DFT results

Q: What does HSE give for BaPbW2O8 (space group #82)?
A: The calculated least direct gap is 5.21 eV and the calculated band gap with spin-orbit coupling is 4.51 eV.

Task: estimate the r²SCAN result for HfTi3TaN5 (space group #8).
Answer: density 9.32 g/cm³, energy above competing phases 69 meV/atom, cohesive energy 6.98 eV/atom and states at Fermi level 0.35 per eV per atom

Task: estimate the AMSET without the carriers' screening of phonons (r²SCAN's bands fitted to HSE06's, with spin-orbit coupling) result for CuAuAl2Te4 (space group #82) (temperature: 300, bands: hse06, carriers: electrons, doping: 19).
Answer: mobility of electrons at 300 K by AMSET 1097 cm²/(V s), mobility of electrons at 300 K by AMSET along the second-best axis 1078 cm²/(V s), share of polar phonons in the pure crystal's scattering of electrons at 300 K 93 %, rate at which polar phonons scatter electrons in the pure crystal at 300 K 9.9 per ps, mobility with 10¹⁹ electrons per cm³ at 300 K by AMSET 346 cm²/(V s) and conductivity with 10¹⁹ electrons per cm³ at 300 K by AMSET 555 S/cm

Task: estimate the r²SCAN result for a (101) slab of RbKBi2O6 (space group #123) (remark: perhaps lowered by a distortion).
Answer: surface energy 0.8 J/m²

Task: estimate the r²SCAN result for ErHg2 (space group #191).
Answer: volume 23 Å³ per atom
Measurements on it find a volume of 22.80 Å³/atom (diffraction).

Task: estimate the r²SCANh result for ScMg3Al5C6 (space group #8).
Answer: calculated least direct gap 2.33 eV, density 3.09 g/cm³ and energy above competing phases 72 meV/atom

Q: What does r²SCAN give for Te2SO7 (space group #31)?
A: The density is 4.48 g/cm³, the energy above competing phases is -50 meV/atom and the cohesive energy is 3.95 eV/atom.
Experiment gives it a density of 4.61 g/cm³ (calculated from X-ray cell).

Q: What does r²SCAN give for CaCu2SnO4 (space group C2/m)?
A: The shear modulus is 37 GPa and the Young's modulus is 101 GPa.

Task: estimate the r²SCAN result for Ti3WIr4 (space group #139).
Answer: net magnetic moment 0.0 μB per atom

Q: What does r²SCAN give for rock-salt gallium arsenide (space group #225)?
A: The net magnetic moment is 0.0 μB per atom.

Task: estimate the r²SCAN result for YScSe3 (space group #62).
Answer: bulk modulus 67 GPa

Task: estimate the r²SCAN+U result for Cu2FeGeS4 (space group I-42m).
Answer: largest atomic moment 3.41 μB, magnetisation 0.00 T and lead of parallel spins over the best other order -4 meV per magnetic atom
When it is measured, the ordered moment is 3.5 μB (for Fe, 4.2 K, powder neutron diffraction).

Task: estimate the r²SCAN result for Se5S (space group #5).
Answer: shear modulus 7 GPa and Young's modulus 18 GPa

Task: estimate the r²SCAN result for CaPt3O6 (space group #71).
Answer: density 10.34 g/cm³, energy above competing phases 121 meV/atom and cohesive energy 4.74 eV/atom

Q: What does Boltzmann equation in PET-MAD, on a structure that the potential relaxed and DFT didn't give for ZnBe4S5 (space group #82) (temperature: 300)?
A: The mean lattice thermal conductivity at 300 K by the Boltzmann equation in a learned potential is 29.43 W/(m K), the lattice thermal conductivity in its best direction at 300 K by the Boltzmann equation in a learned potential is 30.03 W/(m K), the lattice thermal conductivity in its worst direction at 300 K by the Boltzmann equation in a learned potential is 28.24 W/(m K), the ratio of the best direction's lattice thermal conductivity to the worst's at 300 K by the Boltzmann equation in a learned potential is 1.06, the mean lattice thermal conductivity with one isotope of each element at 300 K by the Boltzmann equation in a learned potential is 30.76 W/(m K) and the mean width of the phonons, as a share of their frequency, at 300 K by the Boltzmann equation in a learned potential is 0.47 %.

Task: estimate the r²SCAN result for Zr2Si (space group I4/mcm) (spin-orbit: if heavy).
Answer: phonon-limited resistivity at 300 K along the best direction in r2SCAN, with any correction for spin-orbit coupling 12.08 μΩ cm, ratio of the highest to the lowest resistivity by direction in r2SCAN, with any correction for spin-orbit coupling 2.59, phonon-limited resistivity at 77 K by Ziman's formula 2.44 μΩ cm, rise of the phonon-limited resistivity with temperature at 300 K in r2SCAN, with any correction for spin-orbit coupling 0.380 % per K, Drude lifetime of the electrons at 300 K in r2SCAN, with any correction for spin-orbit coupling 18.9 fs and plasma energy in r2SCAN, with any correction for spin-orbit coupling 3.55 eV